Computed values

TlBa2YCu2O7 [P4/mmm] by r2SCAN+rVV10 => largest atomic moment 0.49 μB, magnetisation 0.00 T, lead of parallel spins over the best other order -56 meV per magnetic atom; vs experiment: ordered moment = 0.52 μB (powder, for Cu, neutron diffraction)
HoZrSb [I4/mmm] by r2SCAN (remark: 4f moments left out; the magnetic order is undecided) => largest atomic moment 0.04 μB, magnetisation 0.03 T, size of the spin polarisation at Fermi level 10 %, lead of parallel spins over the best other order 0.0 meV per magnetic atom; vs experiment: ordered moment = 5.11 μB (for Ho, at 2 K, by neutron diffraction)
LiF3 [R-3c] by r2SCAN (remark: the magnetic order is undecided) => largest atomic moment 0.65 μB
TlNp2S6 [Immm] by r2SCAN => largest atomic moment 3.31 μB, magnetisation 0.00 T, size of the spin polarisation at Fermi level 0.0 %, lead of parallel spins over the best other order -91 meV per magnetic atom
NaGdNiH6 [F-43m] by r2SCAN => largest atomic moment 6.92 μB, magnetisation 0.00 T, size of the spin polarisation at Fermi level 0.0 %, lead of parallel spins over the best other order -60 meV per magnetic atom
ZrTi2Pt [P42/mmc] by r2SCAN+rVV10 => largest atomic moment 0.34 μB, magnetisation 0.00 T, size of the spin polarisation at Fermi level 0.0 %, lead of parallel spins over the best other order -7 meV per magnetic atom
TiMnCo3Sn [P3m1] by r2SCAN => largest atomic moment 3.42 μB, magnetisation 0.88 T, size of the spin polarisation at Fermi level 96 %, lead of parallel spins over the best other order 47 meV per magnetic atom
HfCrAl6 [Cmmm] by PBE => largest atomic moment 1.46 μB, magnetisation 0.10 T, size of the spin polarisation at Fermi level 14 %, lead of parallel spins over the best other order 4 meV per magnetic atom
Zr3FeH8 [Pm-3m] by r2SCAN => largest atomic moment 2.71 μB, magnetisation 0.00 T, size of the spin polarisation at Fermi level 0.0 %, lead of parallel spins over the best other order -32.8 meV per magnetic atom
Gd3MgH8 [Pm-3m] by r2SCAN => largest atomic moment 6.94 μB, magnetisation 1.89 T, size of the spin polarisation at Fermi level 16 %, lead of parallel spins over the best other order 22 meV per magnetic atom
KIrO3 [Pm-3m] by r2SCAN => largest atomic moment 0.77 μB, magnetisation 0.37 T, size of the spin polarisation at Fermi level 3 %, lead of parallel spins over the best other order 51 meV per magnetic atom
ZrTiSn [I4/mmm] by PBE => largest atomic moment 0.51 μB, magnetisation 0.00 T, size of the spin polarisation at Fermi level 0.0 %, lead of parallel spins over the best other order -7 meV per magnetic atom
Sr5As3 [P63/mcm] by r2SCAN+rVV10 => largest atomic moment 0.05 μB, magnetisation 0.05 T, size of the spin polarisation at Fermi level 36 %
NiAl2O4 [Imma] by r2SCAN+U => largest atomic moment 1.67 μB, magnetisation 0.00 T, lead of parallel spins over the best other order -7 meV per magnetic atom
Sr2Mn2CuAs3 [P63/mmc] by r2SCAN => largest atomic moment 4.07 μB, magnetisation 0.00 T, lead of parallel spins over the best other order -299 meV per magnetic atom
RbVBr3 [P63/mmc] by r2SCAN+U+rVV10 => largest atomic moment 2.54 μB, magnetisation 0.00 T, lead of parallel spins over the best other order -95 meV per magnetic atom; vs experiment: ordered moment = 1.53 μB (for V, neutron diffraction)
Ca3Cu2O5 [Immm] by rev-vdW-DF2 => largest atomic moment 0.23 μB, magnetisation 0.00 T, lead of parallel spins over the best other order -5 meV per magnetic atom
YZr2H3 [P4/nmm] by r2SCAN (remark: the magnetic order is undecided) => largest atomic moment 0.30 μB, magnetisation 0.00 T, size of the spin polarisation at Fermi level 0.0 %, lead of parallel spins over the best other order -1 meV per magnetic atom
LaBeSi [P-6m2] by PBE => largest atomic moment 0.13 μB, magnetisation 0.09 T, size of the spin polarisation at Fermi level 46 %, lead of parallel spins over the best other order 11 meV per magnetic atom
infinite-layer SrFeO2 by r2SCAN => largest atomic moment 3.30 μB, magnetisation 0.00 T, lead of parallel spins over the best other order -141.1 meV per magnetic atom; vs experiment: ordered moment = 3.6 μB (for Fe, at 10 K, by neutron diffraction, on a powder)
B2 NbRu [Pm-3m] by r2SCAN => largest atomic moment 0.43 μB, magnetisation 0.18 T, size of the spin polarisation at Fermi level 50 %, lead of parallel spins over the best other order 17 meV per magnetic atom
Ta2CoNiH3 [Cm] by r2SCAN => largest atomic moment 1.20 μB, magnetisation 0.00 T, size of the spin polarisation at Fermi level 0.0 %, lead of parallel spins over the best other order -9.7 meV per magnetic atom
Ti2Mo [P6/mmm] by r2SCAN => largest atomic moment 0.49 μB, magnetisation 0.00 T, size of the spin polarisation at Fermi level 0.0 %, lead of parallel spins over the best other order -24.8 meV per magnetic atom
VBe4C3 [P63/mmc] by r2SCAN (remark: the magnetic order is undecided) => largest atomic moment 0.65 μB, magnetisation 0.16 T, size of the spin polarisation at Fermi level 61 %, lead of parallel spins over the best other order 3 meV per magnetic atom
ThU3B8 [P6/mmm] by r2SCAN (remark: the magnetic order is undecided) => largest atomic moment 1.08 μB, magnetisation 0.00 T, size of the spin polarisation at Fermi level 0.0 %, lead of parallel spins over the best other order -3 meV per magnetic atom
La3Ru4I [P-6m2] by r2SCAN+rVV10 => largest atomic moment 0.47 μB, magnetisation 0.00 T, size of the spin polarisation at Fermi level 0.0 %, lead of parallel spins over the best other order -7.8 meV per magnetic atom
ScRh2Sn [Fm-3m] by r2SCAN => largest atomic moment 0.35 μB, magnetisation 0.13 T, size of the spin polarisation at Fermi level 21 %, lead of parallel spins over the best other order 12 meV per magnetic atom
Y2ScZrSb2 [P-4m2] by r2SCAN => largest atomic moment 0.74 μB, magnetisation 0.00 T, size of the spin polarisation at Fermi level 0.0 %, lead of parallel spins over the best other order -14 meV per magnetic atom
Y2NPo [R-3m] by r2SCAN+rVV10 (remark: the magnetic order is undecided) => largest atomic moment 0.05 μB, magnetisation 0.04 T, size of the spin polarisation at Fermi level 0.0 %, lead of parallel spins over the best other order 2 meV per magnetic atom
CaFe2Si2 [I4/mmm] by PBEsol => largest atomic moment 0.75 μB, magnetisation 0.23 T, size of the spin polarisation at Fermi level 41 %, lead of parallel spins over the best other order 5 meV per magnetic atom
SrCoO2 [Cmmm] by r2SCAN => largest atomic moment 2.28 μB, magnetisation 0.00 T, lead of parallel spins over the best other order -10.2 meV per magnetic atom
CuAl2O4 [Fd-3m] by r2SCAN (remark: the magnetic order is undecided) => largest atomic moment 0.69 μB, magnetisation 0.00 T, size of the spin polarisation at Fermi level 0.0 %